We ran DFT (PBE) on rock-salt MgS in Fm-3m (at 10 GPa) and found that its hole effective mass (harmonic mean over directions) is 0.511 mₑ. We ran DFT (PBEsol) on NaCl-type sodium bromide and found that its hole effective mass (harmonic mean over directions) is 0.948 mₑ, its Hill shear modulus is 12.51 GPa, its aggregate Young's modulus Y (VRH) is 31.60 GPa, its elastic stiffness constant C11 is 47.12 GPa, its elastic stiffness constant C12 is 9.74 GPa and its elastic stiffness constant C44 is 9.51 GPa. When it is measured, the shear modulus is 11.6 GPa, the Young's modulus is 28 GPa (cubic, 293 K, polycrystalline average calculated from single-crystal elastic data), the C11 is 40.2 GPa (single crystal, 298 K), the C12 is 9.95 GPa (single crystal, 240 K) and the C44 is 9.95 GPa (300 K).